HfSiP2 (Pm)
functional: rVV10
formation enthalpy: -0.64 eV/atom

Pt2CdZn (Pmmm)
functional: PET-OMAD-S (machine-learned potential)
arithmetic mean of the Voigt and Reuss shear moduli: 52.60 GPa
VRH Young's modulus: 142.9 GPa
ν_VRH: 0.358
longitudinal acoustic velocity (polycrystalline average): 3.940 km/s
polycrystalline transverse sound velocity: 1.853 km/s
θD from elastic constants: 249.6 K

SrMg3SnN4 (Cm), +1.5% biaxial strain parallel to (001)
functional: GW (G0W0@HSE06)
computed minimum direct band gap: 2.483 eV

RbKAlF5 (Pmmm)
functional: TM
formation enthalpy: -3.34 eV/atom

CaAs2N4 (Cc)
functional: DFT-r2SCAN
mean clamped-ion dielectric constant: 4.710
isotropically averaged refractive index n(λ → ∞): 2.170

CsRbThSnS4 (P2/m)
functional: DFT-HSE06
calculated density: 4.710 g cm⁻³
⟨dNN⟩: 2.967 Å
cell parameter a: 7.448 Å
b lattice parameter: 4.246 Å
unit cell dimension c: 8.119 Å
angle between the a and c axes of the conventional cell: 106.8 °

Na4BaP2 (R-3m)
functional: DFT-PBEsol
computed Eg: 0.91 eV

AgGaTe2 (I-42d), -1.5% axial strain in the [110] direction
functional: DFT-r2SCAN
ΔE vs. the undeformed cell: 1.094 meV/atom
uniaxial stress (tension positive): -0.760 GPa

Li4ZnCuAl2 (Cmmm)
functional: DFT-r2SCAN
remark: without LO-TO splitting
highest phonon wavenumber at q = 0 (without LO–TO splitting): 445 cm⁻¹

PSF3 (Pmn21), at 1 GPa
functional: optPBE-vdW
mean atomic volume: 17.3 A^3/atom

LiO (P-62m), +3% axial strain in the [1-100] direction
functional: PET-OMAD-S (machine-learned potential)
mean atomic volume: 8.3 A^3/atom
measured: unstrained LiO (P63/mmc): volume 8.37 Å³/atom (diffraction)

Na2InAsI6 (R3)
functional: DFT-PBEsol
θD from elastic constants: 115.6 K

LiI (P-3m1), -0.5% uniaxial strain along [1-100]
functional: vdW-DF2
ΔE vs. the undeformed cell: 0.043 meV/atom
uniaxial stress (tension positive): -0.070 GPa

PtAg2Au (P4/mmm)
functional: HSE12
electronic density of states near the Fermi level (within about 0.4 eV): 0.231 states/eV per atom

Ta4Mo3 (P6/mmm)
functional: DFT-PBEsol
elastic constant C33: 376.8 GPa
elastic constant C44: 42.09 GPa
maximum phonon frequency at Γ (simulation cell): 327.3 cm⁻¹
ν_VRH: 0.377
longitudinal acoustic velocity (polycrystalline average): 4.735 km/s
polycrystalline transverse sound velocity: 2.106 km/s

CrAu3 (Pm-3m)
functional: DFT-HSE06
remark: not the ground state
mean atomic volume: 17.4 A^3/atom

SiN2 (Pa-3), +2% axial strain in the [111] direction
functional: M05
computed Eg: 6.99 eV

ZnCN2 (R-3m)
functional: DD-PBE0
computed Eg: 3.77 eV
measured: ZnCN2 (I-42d): band gap 4.32 eV (indirect gap)

rock-salt PbSe, at p = 2 GPa
functional: GFN1-xTB (tight binding)
mean atomic volume: 25.5 A^3/atom
measured: PbSe (Fm-3m) at ambient pressure: volume 28.67 Å³/atom (298 K, diffraction)

Mg3ZnO4 (Pmm2), at p = 8 GPa
functional: rigid-ion Morse (force field)
mean atomic volume: 10.6 A^3/atom

NaMgSb (F-43m)
functional: MN15-L
electron band mass: 0.33 mₑ

GaAl2BP4 (P3m1), +1% biaxial strain parallel to (0001)
functional: DD-r2SCANH
computed Eg: 1.50 eV

Al2NP (P3m1), at p = 5 GPa
functional: r2SCANh
computed minimum direct band gap: 0.499 eV

InTe (Fm-3m), uniaxially strained by -3% along [111], zero transverse strain
functional: DFT-r2SCAN
⟨dNN⟩: 3.083 Å
minimum distance from In to its nearest neighbors: 3.083 Å
longest In–X distance (X = first-shell neighbor): 3.083 Å

TlTeS (P1), +2.25% biaxial strain in the (001) plane, other dimensions held
functional: rev-vdW-DF2
computed Eg: 0.69 eV

SrCaIr4Ge4 (Cmmm)
functional: BEEF-vdW
mean atomic volume: 19.1 A^3/atom

YAgS2 (P3m1)
functional: TASK
hole effective mass (harmonic mean over directions): 1.091 mₑ

Zr4RhCu (Cmmm)
functional: DFT-r2SCAN
calculated density: 7.622 g cm⁻³
⟨dNN⟩: 2.848 Å
cell parameter a: 4.633 Å
b lattice parameter: 10.78 Å
unit cell dimension c: 4.635 Å
Zr-site bond length averaged over the 14 nearest neighbours: 3.142 Å

Ti2CuAl (Amm2)
functional: DFT-PBEsol
electronic density of states near the Fermi level (within about 0.2 eV): 1.223 states/eV per atom
mean Fermi speed: 1.906 10⁵ m/s
arithmetic mean of the Voigt and Reuss shear moduli: 56.06 GPa
VRH Young's modulus: 146.5 GPa
intraband plasma frequency ωp (isotropic average): 3.154 eV
bulk resistivity × MFP, directional mean: 12.34 10⁻¹⁶ Ω m²

NaRhGa (P4/nmm)
functional: LDA+U
computed Eg: 0.00 eV

Ba2Pb2SbSe2Br (I4/mmm)
functional: DFT-r2SCAN
remark: doubtful: the cell and its end members may not have kept one structure
Ba4SbSe2Br–Pb4SbSe2Br mixing energy (I4/mmm endmembers as reference): 15.32 meV/atom

RbLiHgTe2 (I-4m2)
functional: PET-OMAD-S (machine-learned potential)
mean atomic volume: 30.9 A^3/atom